Computed values

| Compound | Symmetry | Case | measured | Functional | Remark | Result |
|---|---|---|---|---|---|---|
| Ge7Si5 | #156 | As_Ge (site 6 of 7), As doping level: 3.57% | - | GGA-PBE | - | length of lattice vector a 3.977 Å; length of lattice vector c 19.65 Å; mean dopant-site bond length (CN = 4) 2.503 Å; ΔV_atom/V_atom 0.314 % |
| ordered Mg0.5Zn0.5GeO3 | #146 | Cd_Zn, sublattice concentration 1/4 | - | HSE06@PBE | - | calculated largest E_g near the Fermi energy 4.214 eV; calculated energy gap between occupied and unoccupied states 4.214 eV |
| ZrSn3Se7S | #8 | - | - | HSE | doubtful: it includes the strain energy of another functional's geometry | mixing energy relative to ZrSn3Se8 and ZrSn3S8 in the P-3m1 structure -3.868 meV/atom |
| Ta4GeC3 | P-43m | neutral C vacancy, 64-atom cell, from the pure elements | - | DFT-LDA | - | E_f 1.53 eV |
| NaLi7B4O10 | P1 | - | - | DFT-LDA | doubtful: it includes the strain energy of another functional's geometry | mixing energy relative to Na4B2O5 and Li4B2O5 in the C2/c structure 18.32 meV/atom |
| ordered Mg0.5Cd0.5Se (11-20) surface | #156 | 6.5 Å slab | - | GGA-PBE | - | surface energy 0.34 J/m^2 |
| ordered InSe0.5S0.5 | #164 | - | - | r²SCAN+D4 | - | reciprocal of the direction-averaged inverse hole effective mass 0.297 mₑ; Hill shear modulus 15.14 GPa; modulus of elasticity (Hill average) 38.33 GPa; single-crystal elastic constant C11 74.01 GPa; single-crystal elastic constant C12 24.63 GPa |
| Ga2AsI | #8 | sheet, thickness of 2 layers | - | PBEsol+D3(BJ) | doubtful | vacuum work function 4.44 eV |
| 3R-MoS2 | #160 | sheet, thickness of 2 layers | - | PET-OMat-S+D3(BJ) (machine-learned potential) | - | cleaving energy 0.50 J/m^2 |
| TaNbO5 | P21/m | (010) surface, 9.6 Å film | - | GGA-PBE | - | mean NN distance 1.883 Å; film thickness (nucleus to nucleus) 8.677 Å; closest atom–atom distance 1.783 Å |
| β-GaS | - | - | smallest direct gap 3.1 eV (hexagonal layered) | optB88-vdW | - | calculated minimum direct band gap 1.569 eV |
| GeBi2Sb2Te7 | #156 | Sb_Te⁰ (site 5 of 7), 36-site supercell | - | rVV10 | - | average outward displacement of the defect's nearest neighbors -0.084 Å; largest displacement magnitude among host-lattice atoms 0.126 Å |
| ordered Si0.5Ge0.5 (100) surface | #40 | d_slab = 9.8 Å, hydrogen termination | - | PET-MAD-S 1.6 (machine-learned potential) | - | surface energy referenced to the bulk and molecular H2 0.324 J/m^2 |
| ordered Ta0.8Nb0.2C | #166 | W_Ta (site 1 of 2), W doping level: 25% | - | GGA-PBE | - | electronic DOS in a window of about ±0.4 eV centered on the Fermi energy 0.360 states/eV per atom |
| TiSnS2Se2 | #8 | sheet, thickness of 2 layers | - | PBE+D3(BJ) | - | DOS at the Fermi level 0.200 states/eV per atom |
| Pt3Pd2 (001) surface | #12 | 4.4 Å slab | - | EAM (force field) | - | surface energy 2.09 J/m^2 |
| Cu2GaInO4 | P-3m1 | neutral Ga vacancy, 32-atom cell | - | r²SCAN | - | total magnetic moment per cell 3 μB; largest single-site spin moment (m_max) 0.240 μB |
| NaPd3O4 | Pm-3n | neutral Pd-on-Na antisite, 32-atom cell | - | r²SCAN | - | average outward displacement of the defect's nearest neighbors -0.090 Å; largest displacement magnitude among host-lattice atoms 0.090 Å |
| Fe | Fm-3m | (111) surface, 9.8 Å film | Fe (phase not stated): mean surface energy 2.1 J/m² (generally measured just below melting point) | GGA-PBE | doubtful: it includes the strain energy of another functional's geometry | surface energy 3.00 J/m^2 |
| Ni3Fe | #59 | - | Ni3Fe (Pm-3m): ordered moment 2.75 μB (for Fe, neutron diffraction) | PW91 | - | electronic DOS in a window of about ±0.2 eV centered on the Fermi energy 0.837 states/eV per atom; spin polarisation near the Fermi level -62.79 %; largest single-site spin moment (m_max) 2.726 μB |
| Ni (111) surface | #225 | 4.0 Å slab | - | GGA-PBEsol | - | mean NN distance 2.406 Å; film thickness (nucleus to nucleus) 1.947 Å; closest atom–atom distance 2.406 Å |
| IrPtGe2 (010) surface | #26 | 18.8 Å slab | - | GGA-PBE | - | mean NN distance 2.472 Å; film thickness (nucleus to nucleus) 17.34 Å; closest atom–atom distance 2.429 Å |
| trigonal Se | - | H_i⁰, 27-site supercell | - | PBE+D3(BJ) | - | largest displacement magnitude among host-lattice atoms 0.294 Å |
| ordered Ge0.5Si0.5O2 | #9 | Si_Ge⁰ (site 1 of 2), 24-site supercell | - | GGA-PBE | - | average outward displacement of the defect's nearest neighbors -0.135 Å; largest displacement magnitude among host-lattice atoms 0.222 Å |
| Cu | #225 | Co_Cu, sublattice concentration 1/27 | - | PW91 | - | electronic DOS in a window of about ±0.4 eV centered on the Fermi energy 0.380 states/eV per atom; total magnetic moment per cell 0.004 μB; largest single-site spin moment (m_max) 0.004 μB |
| BaSrBiSb5 | #123 | - | - | MACE-MPA-0 (machine-learned potential) | - | formation energy -0.42 eV/atom |
| In4Al2PSb5 | #156 | - | - | GGA-PBEsol | - | length of lattice vector a 4.430 Å; length of lattice vector c 21.99 Å |
| MoSeTe | #186 | sheet, thickness of 4 layers | - | rVV10 | - | mean NN distance 2.642 Å; vertical height h between the lowest and highest atoms 24.02 Å; average layer-to-layer distance 6.834 Å |
| Ru4Co3 | #166 | - | - | SevenNet-l3i5 (machine-learned potential) | - | bulk modulus 258 GPa |
| ordered Cs0.5Rb0.5O3Cl | #160 | V_Cl⁰ (site 1 of 2), 30-site supercell | - | HSE06@PBE | - | calculated energy gap between occupied and unoccupied states 3.298 eV; total magnetic moment per cell 1 μB; largest single-site spin moment (m_max) 0.263 μB |
| ordered W0.5Mo0.5S2 | #8 | - | W0.5Mo0.5S2 (alloy, P63/mmc): band gap 1.4 eV (photoluminescence at ambient conditions) | PBE+D3(BJ) | - | calculated electronic band gap 0.83 eV |
| fcc Ag (111) surface | - | 7.0 Å slab | Ag (Fm-3m): mean surface energy 1.1 J/m² (at the melting point) | WC | doubtful: it includes the strain energy of another functional's geometry | surface energy 0.96 J/m^2 |